Computed values

formula	symmetry	experiment	functional	volume [Å³ per atom]
rhombohedral RhAgS$_2$	R-3m	-	DFT (PBE)	19.7
cubic PbPd$_2$Sc	Fm-3m	-	r2SCAN meta-GGA	18.3
Rb3Cd2F7	I4/mmm	-	r2SCAN meta-GGA	18.4
Lu2Co3Si5	C2/c	-	r2SCAN meta-GGA	14.1
monoclinic FeCu$_4$Ge$_2$S$_7$	C2	-	r2SCAN meta-GGA	18.3
cubic ordered Cs$_{0.75}$Na$_{0.25}$Au	I-43m	-	r2SCAN meta-GGA	36.9
cubic IrCa	Pm-3m	-	DFT (PBE)	19.8
hexagonal Al$_3$LuC$_3$	P6$_3$/mmc	-	r2SCAN meta-GGA	12.1
cubic Pd$_6$La$_2$Ge	Fm-3m	-	r2SCAN meta-GGA	19.3
cubic Co$_3$As$_2$O$_6$	I-43m	-	r2SCAN+U	15.2
Ba4Hg5O8I2	C2/m	-	r2SCAN meta-GGA	24.7
rhombohedral VInI$_3$	R-3	-	r2SCAN+rVV10	36.8
Ra5Ni5F29	P1	-	r2SCAN+U	17.6
Ta4PtSi	P4/mcc	-	DFT (PBE)	17.1
tetragonal LiBS$_2$O$_8$	P-4	-	r2SCAN meta-GGA	11.7
CsAlSiO4	Pna21	volume 16.22 Å³/atom (diffraction)	r2SCAN0	16.2
EuPt3B	Fd-3m	-	r2SCAN meta-GGA	18.3
tetragonal Pt$_2$Sc$_2$Ge	P4/mbm	-	r2SCAN meta-GGA	18.2
orthorhombic ordered Cs$_{0.2}$Rb$_{0.8}$Br	Cmcm	-	r2SCAN+rVV10	42.8
Ca2MnTeO6	P21/c	-	HSE06 hybrid DFT	12.2
monoclinic FeNa$_2$O$_3$	C2/c	-	r2SCAN+U	12.9
rhombohedral lead monosulfide	R3m	PbS (Fm-3m): volume 26.06 Å³/atom (250 K, diffraction)	DFT (PBE)	43.0
rhombohedral Gd$_2$Ca$_7$O$_{10}$	R-3m	-	r2SCAN meta-GGA	14.1
tetragonal Th$_3$O$_4$TeSe	I4mm	-	r2SCAN meta-GGA	19.0